DFT-HSE06 predicts that the (11-20) surface of Sc4C2SSe [P-6m2] (6.9 Å film) has a calculated electronic band gap of 1.72 eV.
DFT-PBEsol predicts that a neutral Pb interstitial in PbVO3Cl [Pnma] (48-atom cell) has a total magnetization of the cell of 2 μB and a highest spin magnetic moment among all atomic sites of 0.401 μB.
rev-vdW-DF2 gives W substituting for Ca in SrCaGaSi [Amm2] (1 in 7) a DOS near E$_F$ (about ±0.4 eV) of 0.556 states/eV per atom.
Experiment gives undoped RbCdCO3F (P-6c2) a band gap of 5.05 eV (powder, 295 K, UV-vis diffuse reflectance). AM05 gives a Cs-on-Rb substitution (CsRb) in RbCdCO$_3$F [P-6c2, no. 188] (1 in 6) a calculated largest E$_g$ near the Fermi energy of 3.129 eV and a calculated HOMO-LUMO energy gap ΔE$_{HL}$ of 3.129 eV.
r2SCAN+D3(BJ) predicts that a Mg-on-Ti substitution (MgTi) in titanium disulphide [P-3m1, no. 164] (1 in 9) has a ΔE$_{sub}$ of 3.00 eV.
HISS gives the (110) surface of CsKAgSb [Ama2] (10.2 Å film) a calculated direct band gap of 1.120 eV.
DFT-HSE06 gives a neutral interstitial Li atom (Li$_\text{i}$) in CoMnO$_3$ [R-3, no. 148] (40-atom cell) a calculated largest E$_g$ near the Fermi energy of 1.699 eV, a calculated HOMO-LUMO energy gap ΔE$_{HL}$ of 0.257 eV, a total magnetization of the cell of 1 μB and a highest spin magnetic moment among all atomic sites of 2.870 μB.
DFT-PBEsol predicts that an Y-on-Sr substitution (YSr) in tetragonal strontium titanium trioxide (1 in 8) has a ΔE$_{sub}$ of -0.49 eV.
PET-MAD-S 1.6 (machine-learned potential) gives a Be-on-Pd substitution (BePd) in Pd$_2$In$_3$ [P-3m1, no. 164] (1 in 18) a ΔE$_{sub}$ of 2.21 eV.
BLYP predicts that a neutral Hf vacancy defect (VHf) in Sr$_2$HfAlO$_6$ [Fm-3m, no. 225] (40-atom cell) has a DOS near E$_F$ (about ±0.4 eV) of 0.827 states/eV per atom.
DFT-HSE06 predicts that a slab model of the (010) surface of Zr$_3$Pt$_3$ZnAl$_2$ (about 12 Å thick ({10-10} on the underlying hexagonal axes)) has a DOS near E$_F$ (about ±0.2 eV) of 0.471 states/eV per atom.
DFT-r2SCAN gives a neutral Pd vacancy defect (VPd) (next to 4 Sb) in BaPd$_2$PSb [I4/mmm, no. 139] (30-atom cell) an average outward relaxation of the first-neighbor shell around the defect of 0.051 Å and a maximum change in position of a host atom of 0.085 Å.
rVV10 gives Mg2MnCl6 [C2/m] a magnetic moment of 0.56 μ_B/atom.
DFT-HSE06 predicts that the Ti$_2$Pt$_3$Zn$_2$ (0001) surface [R-3m, no. 166] (6.6 Å film) has a DOS near E$_F$ (about ±0.2 eV) of 0.441 states/eV per atom.
HISS predicts that the La$_2$NiTiO$_6$ (11-20) surface [R-3, no. 148] (11.1 Å film) (remark: not the ground state) has an electron affinity (EA) of 2.13 eV.
DFT-HSE06 gives Cd$_6$SSe$_2$Te$_3$ [Cm, no. 8] a calculated largest E$_g$ near the Fermi energy of 1.189 eV and a calculated HOMO-LUMO energy gap ΔE$_{HL}$ of 1.189 eV.